First-principles data

Task: estimate the HISS result for GaSb in R-3m.
Answer: calculated smallest direct gap 1.010 eV
As measured, GaSb (cubic, F-43m) has a band gap of 0.7 eV (300 K).

Q: What does GGA-PBEsol give for La₄Se₃SCl₄ in Pm (-1.2% biaxial strain in the (001) plane)?
A: The calculated smallest direct gap is 1.218 eV.

Task: estimate the HSE result for CuAlSnSe₄ in I-4 (+2% biaxial strain in the (001) plane).
Answer: calculated smallest direct gap 1.843 eV, strain energy per atom 2.598 meV per atom and mean in-plane normal stress in the tension-positive convention 0.804 GPa

Q: What does HSE give for Na3TeF in Pm-3m (+3.6% uniaxial strain along [111], other dimensions held)?
A: The calculated smallest direct gap is 3.277 eV.

Task: estimate the DD-RSH-CAM result for Ga₇AlS₈ in P3m1 (-1% uniaxial strain along [11-20]).
Answer: calculated smallest direct gap 3.370 eV

Q: What does HISS give for Al₄AsBi₃ in Pmm2?
A: The calculated smallest direct gap is 0.805 eV.

Task: estimate the PBE0@PBE result for NaSbF6 in R-3.
Answer: calculated smallest direct gap 8.572 eV

Task: estimate the revM11 result for YScIn2N4 in P4/mmm (+3.6% biaxial strain in the (001) plane) (remark: doubtful).
Answer: calculated smallest direct gap 5.651 eV

Q: What does HSE give for Cu₃VS₂Te₂ in Cmm2?
A: The calculated smallest direct gap is 1.603 eV.

Q: What does BEEF-vdW give for MgZn₂O₃ in P3m1 (+1% biaxial strain in the (0001) plane)?
A: The calculated smallest direct gap is 1.374 eV.
When MgZn2O3 (alloy, P63mc) is measured, the band gap is 3.99 eV (film, optical transmission).

Q: What does revPBE0 give for CaC2-type BaO₂ (-0.75% uniaxial strain along [001])?
A: The calculated smallest direct gap is 4.647 eV.

Q: What does AK13 give for SiGe₇ in P-4m2 (at 8 GPa)?
A: The calculated smallest direct gap is 1.254 eV.

Task: estimate the TPSSh result for RbLi2YCl6 in R-3 (+5.4% shear strain between [0001] and [1-100]).
Answer: calculated smallest direct gap 6.470 eV

Q: What does mTASK give for KAgTiF₆ in P312 (on the lattice of KAgZrF6)?
A: The calculated smallest direct gap is 3.705 eV.

Task: estimate the DD-RSH-CAM result for CsHS in P2₁/m (-1% biaxial strain in the (010) plane).
Answer: calculated smallest direct gap 6.028 eV

Task: estimate the TPSSh result for AgMgRhH6 in F-43m.
Answer: calculated smallest direct gap 4.113 eV

Q: What does HISS give for Mg7S3Te4 in Imm2?
A: The calculated smallest direct gap is 2.937 eV.

Task: estimate the HSE06+D3(BJ) result for Hf₂ZrSSe₅ in P3m1 (on the lattice of Hf2TiSSe5).
Answer: calculated smallest direct gap 1.718 eV

Task: estimate the B1WC result for AgC₂N₃ in Pnma (-3% uniaxial strain along [001]).
Answer: calculated smallest direct gap 5.099 eV

Q: What does HSE give for Bi2Se3 in P21/m?
A: The calculated smallest direct gap is 1.510 eV.
When Bi2Se3 (R-3m) is measured, the band gap is 0.29 eV.

Q: What does HSE give for CuHg₂InSe₄ in I-42m?
A: The calculated smallest direct gap is 0.306 eV and the hole conductivity effective mass (directional harmonic mean) is 0.087 m₀.

Q: What does DD-RSH-CAM give for Ruddlesden-Popper Ba₂SnO₄ in I4/mmm (+0.5% uniaxial strain along [001])?
A: The calculated smallest direct gap is 5.918 eV.

Task: estimate the HSE12 result for AgCuZnSiSe4 in I-4.
Answer: calculated smallest direct gap 2.310 eV and hole conductivity effective mass (directional harmonic mean) 0.400 m₀

Q: What does PBEsol+D3(BJ) give for Janus SnSSe (+3% uniaxial strain along [11-20])?
A: The calculated smallest direct gap is 0.993 eV.

Task: estimate the vdW-DF2 result for MgCd3Te4 in Amm2.
Answer: calculated smallest direct gap 0.475 eV

Task: estimate the HISS+SOC result for Mg₂BeZnSe₄ in I-42m.
Answer: calculated smallest direct gap 3.647 eV and hole conductivity effective mass (directional harmonic mean) 0.489 m₀

Q: What does GW (G₀W₀@r²SCAN) give for SbNTe in P21/c?
A: The calculated smallest direct gap is 1.579 eV.

Task: estimate the HSE result for BAl4Sb5 in Cm.
Answer: calculated smallest direct gap 1.220 eV, hole conductivity effective mass (directional harmonic mean) 0.189 m₀, GH 37.89 GPa, Young's modulus (Voigt–Reuss–Hill average) 94.45 GPa, νH 0.246 and hardness (Vickers, empirical estimate) 5.722 GPa

Task: estimate the GGA-PBEsol result for SrHfO3 in Cmcm (-1% biaxial strain in the (001) plane).
Answer: calculated smallest direct gap 3.927 eV
Experiment gives SrHfO3 (Pnma) a band gap of 6.1 eV (film, spectroscopic ellipsometry).

Q: What does DFT-LDA give for Al₄AsSb₃ in Pmm2?
A: The calculated smallest direct gap is 0.871 eV.

Q: What does DFT-LDA give for Au₃VTe₄ in P-43m?
A: The calculated smallest direct gap is 0.749 eV.

Task: estimate the HISS result for PbSnTe₂ in R3m (-1.2% uniaxial strain along [1-100]).
Answer: calculated smallest direct gap 1.452 eV, strain energy per atom 0.615 meV per atom and uniaxial stress (tension positive) -0.472 GPa